rock-salt YN (Fm-3m), (001) surface, 9.8 Å film / HSE06@PBE / ionization potential 3.9 eV
Rb₂BrI (P4/mmm, no. 123), neutral rubidium vacancy (V_Rb) (next to 4 Br and 2 I), calculated in a cell of 32 atoms / PBEsol / average outward displacement of the defect's nearest neighbors 0.139 Å / max. displacement of host atoms 0.217 Å
CuNaAs (P6₃/mmc, no. 194), neutral copper-on-arsenic antisite (Cu_As), calculated in a cell of 24 atoms / r2SCAN (remark: doubtful) / DOS within ~0.4 eV of EF 0.522 states/eV per atom
MnCaSi (P4/nmm, no. 129) / PBEsol / volume 19 Å3/atom [experimental value: volume = 20.82 Å³/atom (diffraction)]
monoclinic HfO2 (P21/c), (001) surface, 5.2 Å film / AM05 (remark: doubtful: it includes the strain energy of another functional's geometry) / surface formation energy 1.4 J m-2
CsI3 (Pnma), (010) surface, 17.0 Å film / PBEsol / electron affinity 3.8 eV
MgCuAg (Imma) / LDA (VWN) (remark: doubtful: it includes the strain energy of another functional's geometry) / mixing enthalpy with respect to Fd3̄m MgCu₂ and Fd3̄m MgAg₂ 23.56 meV atom⁻¹
CuO (P42/mmc) / PBE / volume 11 Å3/atom [experimental value: CuO (C2/c): volume = 10.13 Å³/atom (diffraction)]
SnO (Pmn2₁, no. 31), freestanding sheet, N = 2 layers / HSE06@PBE / computed band gap Eg 2.9 eV [experimental value: SnO (P4/nmm): optical gap = 4.2 eV (nanostructure, 1 layer, electron energy-loss onset)]
NbTi₃N₄(112̄0) surface (R3̄m, no. 166), film 6.0 angstroms in thickness / LDA / mean nearest-neighbour distance 1.984 Å / geometric slab thickness excluding atomic radii 4.452 Å / closest atom–atom distance 1.919 Å
LiF / r2SCAN+D4 / ε∞ (isotropic average) 1.995 / static refractive index n(0) averaged over directions 1.413 / extraordinary minus ordinary refractive index 0.000 [experimental value: electronic permittivity = 1.9 (from n squared), refractive index = 1.445 (single crystal, at 193.5 nm)]
Zn₂SeTe(112̄0) surface (P3m1, no. 156), film 8.4 angstroms in thickness / PBE+D3(BJ) / computed lowest direct band-gap energy E_dir 1.845 eV [experimental value: bulk ZnSe0.5Te0.5 (alloy, F-43m): band gap = 2.12 eV]
FeLaSi (P4/nmm, no. 129) / r2SCAN / cell length a 4.081 Å / c-axis length 7.239 Å [experimental value: a = 4.062, c = 7.179 Å (PbFCl type)]
AgCu2Sn (P21/m), (010) surface, 8.9 Å film / PBE / vacuum work function 4.5 eV
Fe₆Mn (C2/m, no. 12) / MACE-MPA-0 (machine-learned potential) / bulk modulus K 71 GPa
zinc-blende GaP (F-43m), (110) surface, 5.8 Å film / HSE06@PBE / computed band gap Eg 1.0 eV [experimental value: bulk GaP (zincblende, F-43m): band gap = 2.27 eV (300 K, indirect)]